Benchmark for C4H12O14P2Zn (P-1)

Volume. Measurements give 9.63 Å³/atom (300 K, diffraction). Calculations give 9.14 Å³/atom with r²SCAN+rVV10.